DFT results

Co$_2$Al$_3$ in I4/mmm | WC | density of states within about 0.2 eV of the Fermi energy: 0.467 states/eV per atom | spin polarisation near the Fermi level: -2.44 % | maximum atom-resolved spin moment: 0.538 μ_B
H$_3$CdSBr$_3$ in P1 | DFT (LDA) | computed E$_{gap}$: 2.13 eV
ReW$_3$Se$_7$Te in P3m1 | rVV10 | E$_{form}$: -0.30 eV/atom
tetragonal Cd4SSeTe2 in P-4m2, No. 115 | SCAN0 | computed E$_{gap}$: 2.25 eV
KV2S2O in P4/mmm | PBEsol+DMFT | computed E$_{gap}$: 0.00 eV
V2IrCo in R-3m | MACE-MPA-0 (machine-learned potential) (remark: not the ground state) | maximum zone-centre phonon frequency ω$_{max}$ of the modelled cell: 230.5 cm-1
Co$_2$NiIn$_3$ in I4/mmm, I4/mmm order with 67% unlike pairs | MS1 (remark: doubtful: it includes the strain energy of another functional's geometry) | total energy with respect to the P4/mmm-ordered phase: -25.89 meV per atom
SnCd$_3$SSe$_3$ in I4mm | DFT (r2SCAN) | density of states within about 0.2 eV of the Fermi energy: 0.125 states/eV per atom
Fe$_7$Ni$_2$ in P$\bar{3}$m1, +1.2% biaxial strain in the (0001) plane | MEAM (force field) | energy relative to the unstrained structure: 3.706 meV per atom | average in-plane stress (tensile positive): 4.161 GPa
Rb$_2$PdH$_6$ in Fm$\bar{3}$m | SOGGA | E$_{form}$: -0.26 eV/atom
Ti$_2$Cu$_2$GeSiSb$_2$ in P$\bar{4}$m2 | DFT (PBEsol) | elastic modulus C$_{33}$: 120.0 GPa | elastic modulus C$_{44}$: 60.66 GPa | Poisson's ratio (Voigt–Reuss–Hill average): 0.303 | polycrystalline longitudinal elastic wave velocity v$_l$: 5.013 km/s | transverse sound velocity v$_t$ of the polycrystalline aggregate: 2.663 km/s | Debye temperature from elastic wave velocities: 348.9 K
ZrCo$_2$Sb$_2$ in P$\bar{3}$m1 | MACE-MPA-0 (machine-learned potential) | K$_0$: 111 GPa
ZrS in P$\bar{6}$2m | MACE-MPA-0 (machine-learned potential) | volume: 19.9 Å^3/atom; vs lab value: ZrS (P4/nmm): volume 19.88 Å³/atom (diffraction)
V$_7$Rh in I4/mmm, -1% biaxial strain in the (001) plane | DFT (r2SCAN) | computed E$_{gap}$: 0.00 eV
Mg$_2$Ti$_2$Ir$_2$InAl in P$\bar{4}$m2, +0.5% biaxial strain in the (001) plane | MVS | hole effective mass m$_h$* harmonically averaged over directions: 0.688 m_e | median optical transition energy: 2.794 eV
Te2I in C2/m | rev-vdW-DF2 (remark: doubtful: the gap is so narrow that the bands may be crossed or inverted) | computed E$_{gap}$: 0.09 eV; vs lab value: Te2I (phase not stated): band gap 0.69 eV (single crystal, thermal gap from conductivity, electrical conductivity vs temperature)
CaZrO$_3$ in I4/mcm | MACE-MPA-0 (machine-learned potential) | volume: 13.7 Å^3/atom; vs lab value: CaZrO3 (Pm-3m): volume 12.99 Å³/atom (diffraction)
RbYbSe$_2$ in R$\bar{3}$m, +0.5% biaxial strain in the (0001) plane | hybrid DFT (HSE06) (remark: doubtful: two programs disagree under PBEsol) | volume: 29.8 Å^3/atom
Ta$_3$O$_8$ in Pmma, +1.5% uniaxial strain along [010] | SevenNet-l3i5 (machine-learned potential) | energy relative to the unstrained structure: 4.883 meV per atom | stress along the uniaxial loading direction (positive for tension): 7.429 GPa
Y$_2$O$_2$Te in I4/mmm, +2% biaxial strain in the (110) plane, other dimensions held | DFT (r2SCAN) (remark: without LO-TO splitting) | highest Γ-point phonon frequency: 510 cm-1
Ba$_2$CuInO$_3$S in P4/nmm | DFT (PBEsol) | E$_{onset}$ (α = 10 μm⁻¹): 2.551 eV | optical reflectance for 589 nm light: 21.33 % | refractive index n (λ = 589 nm): 2.697 | extinction coefficient k at 589 nm: 0.214 | refractive index n (λ = 193 nm): 2.643 | extinction coefficient k at 193 nm: 1.702
NaSr2Ca2B3N6 in Fmmm | DFT (PBEsol) | hole effective mass m$_h$* harmonically averaged over directions: 0.762 m_e | Hill shear modulus: 45.15 GPa | VRH Young's modulus: 114.8 GPa | Poisson's ratio (Voigt–Reuss–Hill average): 0.271 | polycrystalline longitudinal elastic wave velocity v$_l$: 6.560 km/s
Zr$_4$N$_3$ in Cmmm | hybrid DFT (HSE06) | density of states within about 0.2 eV of the Fermi energy: 0.306 states/eV per atom
Ni$_2$AgAuSe$_8$ in C2/m | optPBE-vdW | computed E$_{gap}$: 0.00 eV
Ni$_7$Ag$_4$ in C2/m | EAM (force field) | volume: 13.7 Å^3/atom
YIn2AlN4 in C2/m | PET-OMat-S (machine-learned potential) | Hill shear modulus: 87.49 GPa | VRH Young's modulus: 222.1 GPa | Poisson's ratio (Voigt–Reuss–Hill average): 0.269 | polycrystalline longitudinal elastic wave velocity v$_l$: 6.417 km/s | transverse sound velocity v$_t$ of the polycrystalline aggregate: 3.607 km/s | Debye temperature from elastic wave velocities: 516.3 K
Os$_3$Pd$_4$ in C2/m, on the lattice of Fe3Pd4 | PET-OMat-S (machine-learned potential) | K$_0$: 307 GPa
LiZn$_2$ScO$_4$ in Ama2 | hybrid DFT (HSE06) | E$_{form}$: -2.25 eV/atom
trigonal Se in P3121 | DFT (LDA) (remark: doubtful: it relaxed to a cell whose proportions differ from the given one's by over 8%; without LO-TO splitting) | highest Γ-point phonon frequency: 198 cm-1; vs lab value: highest zone-centre phonon 237 cm⁻¹ (trigonal, A1 Raman)
TiTe$_2$ in P6$_3$mc | optB86b-vdW+SOC | density of states within about 0.2 eV of the Fermi energy: 0.536 states/eV per atom
LiCN in Pnma, +2.4% shear strain between [001] and [010] | DFT (r2SCAN) (remark: doubtful) | hole effective mass m$_h$* harmonically averaged over directions: 6.727 m_e
4H-ZnS in P6$_3$mc, -2% uniaxial strain along [1-100] | DFT (PBEsol) | energy relative to the unstrained structure: 2.560 meV per atom | stress along the uniaxial loading direction (positive for tension): -1.864 GPa